First-principles data

crystal & space group & case & functional & remark & result & observed \\
\hline
rutile germanium dioxide & P4$_{2}$/mnm & strained +5.4% in shear between [001] and [100] & DSH & - & theoretical direct gap E$_{g}$,dir 5.105 eV & unstrained GeO2 (rutile, P42/mnm): band gap 4.68 eV (10 K, optical absorption) \\
Al$_{3}$Rh & Pm$\bar{3}$n & - & SevenNet-0 (machine-learned potential) & - & ΔE$_{f}$ -0.57 eV atom⁻¹ & - \\
rhombohedral lithium niobate & R3c & - & RPA@r2SCAN & - & energy relative to the P4mm phase -91.64 meV per atom & - \\
lithium peroxide (LiO) & P4$_{2}$/mmc & - & WC & doubtful & avg. Fermi velocity v$_{F}$ 2.744 10⁵ m/s & - \\
Cd7S6Se & R3m & - & PET-OMAD-S+D3(BJ) (machine-learned potential) & - & modulus of rigidity (Hill average) 15.00 GPa; modulus of elasticity (Hill average) 41.70 GPa; elastic stiffness constant C$_{11}$ 88.94 GPa; elastic stiffness constant C$_{12}$ 53.03 GPa; elastic stiffness constant C$_{13}$ 47.98 GPa; elastic stiffness constant C$_{33}$ 94.87 GPa & - \\
C40 tungsten disilicide & - & - & DFT (LDA) & - & lowest Γ-point phonon frequency excluding acoustic modes (imaginary reported as negative) 157.5 1/cm & - \\
BiBaSe$_{3}$ & C2/m & - & DD-PBE0+SOC & - & theoretical band gap 1.05 eV & BiBaSe3 (orthorhombic BiBaSe3 type, P212121): band gap 0.9 eV (powder, 300 K, diffuse reflectance) \\
GaRbAsH & P3m1 & at the lattice parameters of RbAlAsH & DD-r2SCANH & - & theoretical band gap 1.90 eV & - \\
BaAuNaTeSe & P2 & uniaxial ε_[010] = -2.4%, ε$_{⊥}$ = 0 & DFT (LDA) & - & theoretical band gap 1.78 eV & - \\
ZnBe$_{2}$As$_{2}$ & P3m1 & - & PET-OMat-S (machine-learned potential) & - & modulus of rigidity (Hill average) 26.86 GPa; modulus of elasticity (Hill average) 69.61 GPa; elastic stiffness constant C$_{11}$ 127.3 GPa; elastic stiffness constant C$_{12}$ 55.23 GPa; elastic stiffness constant C$_{13}$ 20.00 GPa; elastic stiffness constant C$_{33}$ 86.77 GPa & - \\
PtTa & P4/nmm & +3% equibiaxial strain in (100), other strain components zero & DFT-PBEsol & - & theoretical band gap 0.00 eV & unstrained PtTa (phase not stated): band gap 0 eV (a metal, no gap) \\
InZr$_{2}$C & R3m & at the lattice parameters of Nb$_{2}$InC & DFT-HSE06 & - & near-Fermi-level density of states (DOS, window half-width ≈ 0.2 eV) 0.208 states/eV per atom; avg. Fermi velocity v$_{F}$ 6.424 10⁵ m/s & - \\
Ir$_{2}$CaB$_{2}$ & Fddd & - & r2SCAN+SOC & - & near-Fermi-level density of states (DOS, window half-width ≈ 0.2 eV) 0.156 states/eV per atom & - \\
YZnGa2 & P4/mmm & - & DFT-HSE06 & - & theoretical band gap 0.00 eV & - \\
potassium peroxide (KO) & P$\bar{6}$m2 & - & SCAN & - & atomic volume 18.2 Å3/atom & KO (Cmce): volume 19.10 Å³/atom (diffraction) \\
RuNb$_{2}$ & P$\bar{3}$m1 & - & MACE-MPA-0 (machine-learned potential) & - & lowest Γ-point phonon frequency excluding acoustic modes (imaginary reported as negative) 144.1 1/cm & - \\